{"formula": "Zr2Ag2Mg3Sn", "sg": "Fmmm", "xc": "HISS", "density of states within about 0.2 eV of the Fermi level [states/eV per atom]": 0.464}
{"formula": "USbTe", "sg": "I4/mmm", "xc": "LDA", "density of states within about 0.2 eV of the Fermi level [states/eV per atom]": 2.696, "spin polarisation near the Fermi level [%]": 87.52, "largest spin moment on one atom [μB]": 2.159, "experimental value": "USbTe (tetragonal P4/nmm): ordered moment = 1.93 μB (single crystal, for U, magnetization)"}
{"formula": "Ca2Rh3P", "sg": "R-3m", "xc": "HSE06", "density of states within about 0.2 eV of the Fermi level [states/eV per atom]": 0.337}
{"formula": "Ag7Pb3", "sg": "C2/m", "xc": "rev-vdW-DF2", "density of states within about 0.2 eV of the Fermi level [states/eV per atom]": 0.316}
{"formula": "Fe4TiSi3", "sg": "P4/mmm", "case": "+1% (001) biaxial strain", "xc": "TPSS", "density of states within about 0.2 eV of the Fermi level [states/eV per atom]": 0.186}
{"formula": "Ta2W3Mo2", "sg": "R-3m", "xc": "r²SCAN", "density of states within about 0.2 eV of the Fermi level [states/eV per atom]": 0.388}
{"formula": "A15 Nb3Sn", "sg": "Pm-3n", "case": "+2.4% uniaxial strain along [001]", "xc": "MS-PBEl", "density of states within about 0.2 eV of the Fermi level [states/eV per atom]": 1.182}
{"formula": "quaternary Heusler CrFeCoGe", "xc": "LDA", "density of states within about 0.2 eV of the Fermi level [states/eV per atom]": 0.780, "mean Fermi velocity [10⁵ m/s]": 1.354, "spin polarisation near the Fermi level [%]": 97.22, "shear modulus (Hill average) [GPa]": 64.47, "Young's modulus (Hill average) [GPa]": 178.8, "elastic constant C11 [GPa]": 287.4}